We ran HSE06 hybrid DFT on CrMo₃V₈ in C2/m and found that its volume is 13 Å^3/atom. We ran rev-vdW-DF2 on Pt₂S₅SeTi in P3m1 (under biaxial strain of +1% in the (0001) plane) and found that its volume is 19 Å^3/atom. We ran DFT (PBEsol) on TiNiSi-type CoMnSi (uniaxial strain ε = -2% along [010]) and found that its volume is 11 Å^3/atom. In the lab, unstrained CoMnSi (Pnma) shows a volume of 12.27 Å³/atom (diffraction). When B₈CrV in Pmn2₁ (external pressure of 8 GPa) is calculated with DFT (PBEsol), the volume is 7 Å^3/atom. We ran MACE-MPA-0 (machine-learned potential) on Fe₅ScTa₄ in P4/mmm and found that its volume is 14 Å^3/atom. We ran PET-OMat-S (machine-learned potential) on NbRu8 in I4/mmm and found that its volume is 14 Å^3/atom. We ran DFT (PBEsol) on PbS₃Sr₂ in Immm and found that its volume is 26 Å^3/atom. We ran r2SCAN+D3(BJ) on BCl₅GeH₃NSi in P2₁/m and found that its volume is 20 Å^3/atom. When MgCd2Zn2O5 in Cm is calculated with DFT (PBEsol), the volume is 13 Å^3/atom. We ran HISS on Cr₄Ta₅W in P4/mmm and found that its volume is 15 Å^3/atom. When MgRhSc₂ in P4/mmm is calculated with HSE06 hybrid DFT, the volume is 20 Å^3/atom. When Co₅Fe₂Ni in I4/mmm is calculated with BEEF-vdW, the volume is 11 Å^3/atom. We ran r2SCAN meta-GGA on CaCoPdGe2 in I-4m2 and found that its volume is 18 Å^3/atom. We ran optB88-vdW on Ag3P in Pm-3m and found that its volume is 29 Å^3/atom. We ran rVV10 on MoSeTe₃V in P3m1 and found that its volume is 25 Å^3/atom. We ran DFT (PBEsol) on InAlBi2 in Fdd2 and found that its volume is 35 Å^3/atom. We ran OFR2 on HfNiRhZn in I4̄m2 and found that its volume is 14 Å^3/atom. When B₄FePt₃ in Pmm2 is calculated with DFT (PBEsol), the volume is 10 Å^3/atom. We ran HSE06 hybrid DFT on Gd₃O in P6₃22 and found that its volume is 24 Å^3/atom. When C₄NNb₅ in R3̄m (external pressure of 2.5 GPa) is calculated with r2SCAN meta-GGA, the volume is 11 Å^3/atom. We ran rVV10 on Mo₂Sn₂Te₁₀V in P3̄m1 and found that its volume is 29 Å^3/atom. We ran MACE-MPA-0 (machine-learned potential) on CuNiTi₄ in P4/mmm (external pressure of 2 GPa) and found that its volume is 15 Å^3/atom. When AgRu₈ in I4/mmm is calculated with DFT (PBEsol), the volume is 14 Å^3/atom. We ran r2SCAN meta-GGA on C₄CrTiV₂ in R3m (remark: doubtful: a missing or small moment may come from starting with too little spin, or none) and found that its volume is 9 Å^3/atom. We ran DFT (PBEsol) on Bi₁₂HfO₂₀ in I23 (under biaxial strain of +1.2% in the (001) plane) and found that its volume is 16 Å^3/atom. We ran DFT (PBEsol) on MgPt2Ga in Fm-3m and found that its volume is 15 Å^3/atom. We ran MACE-MPA-0 (machine-learned potential) on Nb₇Sn in I4/mmm and found that its volume is 19 Å^3/atom. We ran DFT (PBEsol) on Hf₂InTe₄ in P2/m and found that its volume is 32 Å^3/atom. When HfPo in P63/mmc is calculated with PET-MAD-S 1.6 (machine-learned potential), the volume is 26 Å^3/atom. In the lab, it shows a volume of 23.95 Å³/atom (diffraction). When Ba₂GaNbO₆ in P4/mmm (uniaxial strain ε = -2.4% along [100]) is calculated with MACE-MPA-0 (machine-learned potential), the volume is 14 Å^3/atom. We ran DFT (PBEsol) on AgAu₃Bi₂In₃ in C222₁ and found that its volume is 24 Å^3/atom. When CdPb₃SSe₃ in P4mm (under biaxial strain of +1% in the (001) plane) is calculated with WC, the volume is 27 Å^3/atom.